t-ZrO2, uniaxially strained by +1.2% along [001] | MACE-MPA-0 (machine-learned potential) | average volume per atom: 11.9 Å³ per atom [experiment: unstrained ZrO2 (P42/nmc): volume 11.13 Å³/atom (diffraction)]
tetragonal Ru8CuAl7 [No. 139], +1.5% biaxial strain parallel to (001) | DFT-r2SCAN | out-of-plane strain ε_⊥ for the (001) orientation: -1.400 %
NaLiNb2O6 [R3] | RPBE | harmonic average of the effective mass of holes over crystal directions: 2.961 m₀
hexagonal RbIn3Se2 [No. 191] | DFT-PBE | DOS near E_F (about ±0.2 eV): 0.352 states/eV per atom
monoclinic GeSi5C5Sn [No. 8] | DFT-PBEsol | formation enthalpy: 0.21 eV atom⁻¹
orthorhombic MgW [No. 65] | DFT-PBEsol (remark: without LO-TO splitting) | highest phonon wavenumber at q = 0 (without LO–TO splitting): 292 cm-1
TaS2, sheet, +2% biaxial strain in its plane | MACE-MPA-0 (machine-learned potential) | total energy per atom referenced to zero strain: 9.299 meV per atom | mean in-plane stress (σ_xx + σ_yy)/2 (negative in compression): 2.141 N/m
ThCr2Si2-type SrPd2Sb2 | DFT-r2SCAN | DOS near E_F (about ±0.2 eV): 0.364 states/eV per atom
ZrTa2Ge2Si4 [C2] | DFT (LDA) | DOS near E_F (about ±0.2 eV): 0.232 states/eV per atom
tetragonal La2NiTi3O10 [No. 119], +1.5% biaxial strain parallel to (110) | DFT-PBEsol | out-of-plane strain ε_⊥ for the (110) orientation: -1.027 %
trigonal Nb4BCTe2 [No. 164] | DFT-PBEsol | DOS near E_F (about ±0.2 eV): 0.517 states/eV per atom
rhombohedral Fe2CoNi [No. 166] | DFT-PBEsol | magnetic moment per atom: 1.73 μB per atom
KLaZr2O6 [Pmm2], at 4 GPa | HSE06@PBE | computed minimum direct energy gap: 5.399 eV
trigonal InGaAlP3 [No. 156] | DFT-r2SCAN (remark: doubtful: it includes the strain energy of another functional's geometry) | formation enthalpy: -0.52 eV atom⁻¹
rhombohedral AuZn [No. 166] | PBE+D4 | DOS near E_F (about ±0.2 eV): 0.303 states/eV per atom | Fermi-surface average of v_F: 10.86 10⁵ m/s
rhombohedral Ni2AuAlSb2 [No. 160], -1.2% biaxial strain parallel to (0001) | DFT-PBE | DOS near E_F (about ±0.2 eV): 0.394 states/eV per atom